DFT results

r2SCAN gives TaSc2Mg (space group Cmmm) a cell parameter a of 4.071 Å, a cell length b of 4.451 Å, a c lattice constant of 9.657 Å, a density ρ of 5.601 g/cm^3 and a ⟨dNN⟩ of 3.004 Å.

r2SCAN predicts that LaCoAl5 (space group P4/mmm) has a cell parameter a of 4.279 Å, a c lattice constant of 7.054 Å, a density ρ of 4.278 g/cm^3, a ⟨dNN⟩ of 2.645 Å, a shortest Co nearest-neighbour distance of 2.493 Å and a d_max from Co to its first coordination shell of 2.493 Å.

Measurements on unstrained RuNaF6 (R-3) find a = 5.31, c = 14.77 Å (powder XRD). r2SCAN gives RuNaF6 (space group R-3) (-1% equibiaxial strain in (0001)) a cell parameter a of 5.179 Å, a c lattice constant of 14.84 Å, a density ρ of 3.442 g/cm^3, a ⟨dNN⟩ of 1.919 Å, a shortest Ru nearest-neighbour distance of 1.867 Å and a d_max from Ru to its first coordination shell of 1.867 Å.

r²SCAN+D3(BJ) gives TiSTe (space group P-6m2) (external pressure of 1.5 GPa) a cell parameter a of 3.463 Å, a c lattice constant of 12.71 Å, a density ρ of 5.222 g/cm^3, a ⟨dNN⟩ of 2.603 Å, a shortest S nearest-neighbour distance of 2.473 Å and a d_max from S to its first coordination shell of 2.473 Å.

r2SCAN gives MoV3 (space group Fm-3m) a cell parameter a of 6.050 Å, a density ρ of 7.460 g/cm^3 and a ⟨dNN⟩ of 2.620 Å.

In experiments on TiZnO3 (R-3), a = 5.078, c = 13.924 Å (single crystal, single-crystal X-ray diffraction) and the density is 5.12 g/cm³ (298 K). r2SCAN predicts that hexagonal TiZnO3 has a cell parameter a of 5.071 Å, a c lattice constant of 13.87 Å, a density ρ of 5.199 g/cm^3, a ⟨dNN⟩ of 1.900 Å, a shortest Zn nearest-neighbour distance of 2.019 Å and a d_max from Zn to its first coordination shell of 2.228 Å.

HSE06 gives Ga3InP3As (space group Amm2) a cell parameter a of 3.976 Å, a cell length b of 7.963 Å, a c lattice constant of 11.27 Å, a density ρ of 4.577 g/cm^3, a ⟨dNN⟩ of 2.397 Å and a shortest As nearest-neighbour distance of 2.469 Å.

r2SCAN gives PbSnAu2Ag2O4 (space group C2) (-0.5% equibiaxial strain in (001)) a cell parameter a of 8.346 Å, a cell length b of 9.058 Å, a c lattice constant of 6.043 Å, a density ρ of 9.610 g/cm^3, a ⟨dNN⟩ of 2.095 Å and a shortest O nearest-neighbour distance of 2.041 Å.

HSE06 gives Tl2MgSiTe4 (space group I-42m) a cell parameter a of 8.587 Å, a c lattice constant of 7.022 Å, a density ρ of 6.231 g/cm^3 and a ⟨dNN⟩ of 2.812 Å.

As measured, unstrained SrS (Fm-3m) has a = 6.02 Å. As measured, unstrained SrS (cubic, Fm-3m) has a density of 3.67 g/cm³ (theoretical density). r2SCAN predicts that rock-salt SrS (space group Fm-3m) (uniaxially strained by +0.8% along [111]) has a cell parameter a of 6.054 Å, a density ρ of 3.583 g/cm^3, a ⟨dNN⟩ of 3.027 Å, a shortest S nearest-neighbour distance of 3.027 Å, a d_max from S to its first coordination shell of 3.027 Å and an avg. transverse strain εT of -0.217 %.

r2SCAN gives Mg2Zn2STe3 (space group Pmm2) a cell parameter a of 4.287 Å, a cell length b of 8.690 Å, a c lattice constant of 6.089 Å, a density ρ of 4.350 g/cm^3, a ⟨dNN⟩ of 2.550 Å and a mean nearest-neighbour (NN) distance of tellurium for a coordination number of 4 of 2.708 Å.

r2SCAN predicts that MoNb4Ta (space group Cmmm) has a cell parameter a of 3.265 Å, a cell length b of 13.91 Å, a c lattice constant of 4.636 Å, a density ρ of 10.23 g/cm^3, a ⟨dNN⟩ of 2.792 Å and a shortest Nb nearest-neighbour distance of 2.767 Å.